Simulation summary

FePdNi2 in R3m, -1% uniaxial strain along [0001] by WC => net magnetic moment μ 1.09 μB/atom
MnNi2Zn in Pmmm, +1.5% shear strain between [010] and [100] by PBEsol => net magnetic moment μ 1.09 μB/atom
Cs4GaVAs4 in I222, -3.6% biaxial strain in the (010) plane, other dimensions held by PBEsol => net magnetic moment μ 0.00 μB/atom
samarium manganese silicide (SmMn2Si2) in I4/mmm, -1% equibiaxial strain in (001) by PBEsol => net magnetic moment μ 1.77 μB/atom
MnHgSSe in P3m1 by PBE => net magnetic moment μ 1.25 μB/atom
intermetallic MnAuNiIn in P4/nmm by PBEsol => net magnetic moment μ 1.01 μB/atom
HfTaTi2O8 in Pmmm, -0.5% biaxial strain in the (001) plane by r2SCAN => net magnetic moment μ 0.07 μB/atom
vanadium tin sulfide (VSn2S6) in P-3m1, +2% equibiaxial strain in (0001) by r2SCAN+D3(BJ) => net magnetic moment μ 0.11 μB/atom
intermetallic FePd3 in P4/mmm by PBE (remark: not the ground state) => net magnetic moment μ 0.98 μB/atom; vs experimental value: FePd3 (Cu3Au type, Pm-3m): saturation moment per atom = 1 μB (approximate value)
intermetallic Mn2Al2PbSn in P4mm, in the unit cell of Mn2Al2PbGe by LDA => net magnetic moment μ 0.48 μB/atom
MnFeNi4Pt2 in P-4m2 by PBE => net magnetic moment μ 1.26 μB/atom
hafnium vanadium oxide (HfVO4) in Cmmm, uniaxial [001] strain of +1.5% by PBE => net magnetic moment μ 0.17 μB/atom
NbReS2Se2 in P3m1 by optB86b-vdW => net magnetic moment μ 0.03 μB/atom
FeCo3 in Pmm2, -1% biaxial strain in the (001) plane by rev-vdW-DF2 => net magnetic moment μ 1.74 μB/atom
D03 Fe3Ga, AFM, alternating (110) planes by vdW-DF-cx => net magnetic moment μ 0.00 μB/atom
potassium barium iron arsenide (KBa4Fe10As10) in I4/m by PBE => net magnetic moment μ 0.00 μB/atom
intermetallic ZrFeAuIn in P4mm by LDA => net magnetic moment μ 0.29 μB/atom
Co3Cu2 in Immm, -1.6% uniaxial strain along [100] by LDA => net magnetic moment μ 0.86 μB/atom
intermetallic Pt2MnGa in Fm-3m by r2SCAN => net magnetic moment μ 1.09 μB/atom
bcc Fe in Im-3m by r2SCAN => net magnetic moment μ 2.56 μB/atom; vs experimental value: saturation moment per atom = 2.22 μB (magnetization)
L12 Fe3Al in Pm-3m by vdW-DF => net magnetic moment μ 1.74 μB/atom; vs experimental value: Fe3Al (Fm-3m): saturation moment per atom = 1.3 μB
spinel CdCr2S4 in Fd-3m, -1% biaxial strain in the (001) plane by PBE => net magnetic moment μ 0.86 μB/atom; vs experimental value: unstrained CdCr2S4 (spinel, Fd-3m): saturation moment per atom = 0.86 μB
fct CoPt, magnetic ordering: ferromagnetic by PBE => net magnetic moment μ 1.10 μB/atom; vs experimental value: CoPt (P4/mmm): net moment = 1.2 μB/atom
vanadium tantalum telluride (VTaTe4) in P2/m, in the unit cell of VPtTe4 by PBEsol => net magnetic moment μ 0.32 μB/atom